Calculated properties

Q: What does SevenNet-0 (machine-learned potential) give for ordered MgSe0.75Te0.25 [P3m1]?
A: The K0 is 41 GPa.

Task: estimate the r²SCAN result for BaCaHf2O6 [Amm2].
Answer: conduction-band effective mass 0.71 m₀

Task: estimate the rev-vdW-DF2 result for MgSnO2 [Imma] (pressurized to 4 GPa).
Answer: V/N 16 Å³ per atom

Task: estimate the PBE result for orthorhombic YNiO3.
Answer: density ρ 6.032 g/cm^3, mean distance to the closest neighbouring atom 2.014 Å, a-axis length 5.568 Å, lattice parameter b 7.440 Å, cell length c 5.199 Å and mean distance between the nickel site and the 6 closest atoms 1.973 Å

Task: estimate the PBE result for WNbS2Te2 [P-6m2].
Answer: density of electronic states g(E) within roughly 0.2 eV on either side of the Fermi level 0.692 states/eV per atom

Q: What does PBEsol give for SnGe [C2/m] (+2.25% biaxial strain in the (001) plane, other dimensions held)?
A: The Fermi-level density of states is 0.524 states/eV per atom, the strain energy per atom is 10.08 meV atom⁻¹ and the mean in-plane stress σ∥ (positive = tensile) is 2.989 GPa.

Task: estimate the revPBE result for ordered Ge2.5Sn0.5N4 [Pm].
Answer: enthalpy of formation 0.2 eV atom⁻¹

Task: estimate the SCAN result for PbSi2 [P3m1].
Answer: density of electronic states g(E) within roughly 0.4 eV on either side of the Fermi level 0.226 states/eV per atom

Q: What does BLYP give for Fe3Sn [P6_3/mmc] (FM ordering)?
A: The enthalpy of formation is 0.1 eV atom⁻¹.

Q: What does r²SCAN give for Mg2ZnO3 [P-3m1] (uniaxial [1-100] strain of +1.6%)?
A: The conduction-band effective mass is 0.33 m₀.

Q: What does PET-MAD-S 1.6 (machine-learned potential) give for TiNbSi4 [F222]?
A: The enthalpy of formation is -0.5 eV atom⁻¹.

Q: What does r²SCAN give for ordered CdTe0.5Se0.5 [P-4m2] (ε_biax = -1.2% in the (110) plane)?
A: The strain along the (110) plane normal is 1.651 %.

Q: What does PBE+D3(BJ) give for SnCdO2 [P4mm]?
A: The V/N is 17 Å³ per atom.

Task: estimate the MACE-MPA-0+D3(BJ) (machine-learned potential) result for monoclinic Ba2BiTaO6.
Answer: V/N 16 Å³ per atom

Task: estimate the HSEsol result for cubic BaPbO3.
Answer: theoretical Eg 0.0 eV

Q: What does revTPSS give for Cr4AlSnC2 [P-6m2] (ε_biax = -1.2% in the (0001) plane)?
A: The density of electronic states g(E) within roughly 0.2 eV on either side of the Fermi level is 0.702 states/eV per atom, the spin polarization ratio near the Fermi energy is 0.92 % and the max. atomic spin moment ms is 0.785 μ_B.

Q: What does SevenNet-0+D3(BJ) (machine-learned potential) give for In2Ga2PSbAs2 [C2] (+1.5% uniaxial strain along [010])?
A: The strain energy per atom is 0.811 meV atom⁻¹ and the uniaxial stress σ (positive in tension) is 0.679 GPa.

Task: estimate the r²SCAN result for SnGeN2 [I-42d].
Answer: a-axis length 5.520 Å, cell length c 7.590 Å, density ρ 6.301 g/cm^3, mean distance to the closest neighbouring atom 2.040 Å, shortest center-to-vertex distance in the Ge coordination polyhedron 1.869 Å and longest Ge bond length in the first coordination shell 1.869 Å

Task: estimate the PET-OMat-S (machine-learned potential) result for ZrNb [P2_1/m].
Answer: V/N 21 Å³ per atom

Q: What does PBE give for InCrO3 [R3c] (ε_biax = +1% in the (10-10) plane)?
A: The net magnetization is 0.6 μ_B/atom.

Q: What does PBE give for HgZnSeTe [R3m]?
A: The lowest zone-center optical phonon frequency (negative if imaginary) is 23.50 1/cm.

Q: What does PBE give for Mn2PCl [P3m1] (spins ferromagnetic) (remark: doubtful: it includes the strain energy of another functional's geometry)?
A: The enthalpy of formation is -0.1 eV atom⁻¹.

Task: estimate the PBE result for RhNiCu [I4mm] (+2% biaxial strain in the (001) plane, other dimensions held).
Answer: mean distance to the closest neighbouring atom 2.572 Å, shortest center-to-vertex distance in the Rh coordination polyhedron 2.577 Å and longest Rh bond length in the first coordination shell 2.702 Å

Task: estimate the PBE result for Ge [Cmcm].
Answer: density ρ 4.667 g/cm^3, mean distance to the closest neighbouring atom 2.483 Å, a-axis length 4.078 Å, lattice parameter b 11.32 Å, cell length c 13.44 Å and minimum nearest-neighbour distance for Ge 2.479 Å
As measured, Ge (fcc, Fd-3m) has a density of 5.32 g/cm³ (293 K).

Task: estimate the HSE06@PBE result for Al2PSb [P3m1].
Answer: theoretical Eg 0.8 eV

Task: estimate the r²SCAN result for YTi2S4I [P4/mmm].
Answer: density of electronic states g(E) within roughly 0.2 eV on either side of the Fermi level 0.468 states/eV per atom

Q: What does rSCAN give for β-tridymite SiO2 [P6_3/mmc]?
A: The theoretical Eg is 6.0 eV.
As measured, SiO2 (phase not stated) has a band gap of 9.0 eV (300 K).

Task: estimate the PBEsol result for ordered Cd0.5Hg0.5S [P3m1].
Answer: V/N 25 Å³ per atom

Task: estimate the GW (G0W0 from PBE) result for rhombohedral GeSe (remark: doubtful: the step to a band edge, which was taken from another method's bands, may not hold here).
Answer: theoretical Eg 0.2 eV
As measured, GeSe (Pnma) has a band gap of 1.08 eV (powder, optical reflectance).

Q: What does PBEsol give for ZrTi2N3 [P-3m1]?
A: The density of electronic states g(E) within roughly 0.2 eV on either side of the Fermi level is 0.358 states/eV per atom.

Task: estimate the PBEsol result for ZnSiN2 [R3m] (remark: without LO-TO splitting).
Answer: top zone-centre optical mode 987 1/cm

Q: What does PBEsol give for K2LiMnF6 [Fm-3m]?
A: The V/N is 13 Å³ per atom.